Computed values

With DFT (r2SCAN), we obtain for orthorhombic Pb2TiTcO6 in Pnc2 a volumetric mass density of 8.68 g cm⁻³, a formation energy ΔEcp relative to the most competing phases of 5 meV per atom and an atomization energy per atom of 5.38 eV per atom.
Calculations on orthorhombic NiFeCrO4 in Imma with DFT-PBE yield a heat of formation of -1.42 eV per atom.
With DFT (r2SCAN), we obtain for FeNiSi in Pnma a maximum on-site magnetic moment of 2.32 Bohr magnetons, a saturation magnetisation μ_0M_s of 0.00 T, a magnitude of the spin polarization at the Fermi level of 0.0 % and a ferromagnetic stabilization energy relative to the lowest competing magnetic order of -18 meV per magnetic atom.
Calculations on rhombohedral MgFe2TiO6 in R3 with r2SCAN+U yield a volumetric mass density of 4.54 g cm⁻³.
Calculations on tetragonal PdF2 in I41/amd with r2SCAN linear response yield a spin-wave bandwidth (linear response) of 180 meV and a paramagnetic Curie temperature θp from linear-response theory of -498 K.
With r2SCAN fit to orders, Monte Carlo, we obtain for rhombohedral PdPtF6 in R-3 (transition: Curie) a TC (energy-mapping method) of 52 K. In experiments on PdPtF6 (R-3), the Curie temperature is 25 K.
Calculations on orthorhombic SmScF6 in Imma with DFT-PBE yield a V/N of 24.4 Å³/atom.
With hybrid DFT (HSE06), we obtain for rhombohedral KInI2 in R-3m a theoretical smallest direct band-gap energy Eg,dir of 3.13 eV.
With r2SCAN+rVV10, we obtain for EuAlBS4 in I222 a theoretical smallest direct band-gap energy Eg,dir of 0.67 eV.
With DFT (r2SCAN), we obtain for trigonal RbK2GdV2O8 in P-3m1 a magnetic moment of 0.50 μB per atom.
With DFT (r2SCAN), we obtain for HfTaCo2 in Fm-3m a volumetric mass density of 13.11 g cm⁻³, an atomization energy per atom of 6.21 eV per atom and a Fermi-level density of states of 0.802 per eV per atom.
With r2SCAN+rVV10, we obtain for monoclinic HgPdS2 in P21/c a heat of formation of -0.35 eV per atom.
With DFT-PBE, we obtain for orthorhombic PrSeI in Pnma (remark: 4f levels left out) a theoretical smallest direct band-gap energy Eg,dir of 2.10 eV.
Calculations on orthorhombic VO2 in Imma with DFT (r2SCAN) yield a V/N of 10.9 Å³/atom. In experiments on VO2 (P21/c), the volume is 9.79 Å³/atom (diffraction).
Calculations on tetragonal Li2HgS2 in P-4m2 with DFT (r2SCAN) yield a V/N of 19.7 Å³/atom.
With DFT (r2SCAN), we obtain for Cu3Au-type MnNi3 a maximum on-site magnetic moment of 3.54 Bohr magnetons, a saturation magnetisation μ_0M_s of 1.45 T, a magnitude of the spin polarization at the Fermi level of 30 % and a ferromagnetic stabilization energy relative to the lowest competing magnetic order of 115.1 meV per magnetic atom. Measurements on MnNi3 (Pm-3m) find an ordered moment of 3.2 μB (for Mn, ordered alloy) and a saturation magnetisation of 1 T (L1_2).
With hybrid DFT (HSE06), we obtain for orthorhombic TlBi3O4Br4 in Amm2 a theoretical smallest direct band-gap energy Eg,dir of 2.20 eV and a theoretical E_gap with SO coupling of 1.85 eV.
With DFT (r2SCAN), we obtain for GdTaRu2 in Fm-3m a magnetic moment of 1.75 μB per atom.
Calculations on tetragonal Li4Cu2Se3 in I-4m2 with r2SCANh yield a heat of formation of -1.02 eV per atom.
With DFT (r2SCAN), we obtain for tetragonal Li5AsSe in P4/mmm a heat of formation of -1.04 eV per atom.
With DFT-PBE, we obtain for D022 VAl3 in I4/mmm a heat of formation of -0.28 eV per atom. When it is measured, the formation enthalpy is -111 kJ/mol (at 298 K, by calorimetry).
Calculations on tetragonal HfW2O6 in P42/mnm (spin-paired calculation) with DFT (r2SCAN) yield a volumetric mass density of 10.19 g cm⁻³, an atomization energy per atom of 6.87 eV per atom and a Fermi-level density of states of 0.25 per eV per atom.
Calculations on monoclinic LiPbOCl in C2/m with r2SCAN, harmonic yield a lowest zone-centre optical mode frequency calculated with r2SCAN (negative if imaginary) of 38 cm^-1, a highest q = 0 phonon frequency from the analytic part of the r2SCAN dynamical matrix of 556 cm^-1, a r2SCAN minimum phonon frequency ω_min over cell-doubling modes (< 0 if imaginary) of -22 cm^-1, a most negative vibrational frequency with the r2SCAN meta-GGA (0 if all frequencies are real) of -22 cm^-1 and a maximum phonon energy ħω_max (r²SCAN) of 573 cm^-1.
With hybrid DFT (HSE06), we obtain for cubic NaMgSb in F-43m a theoretical smallest direct band-gap energy Eg,dir of 1.80 eV.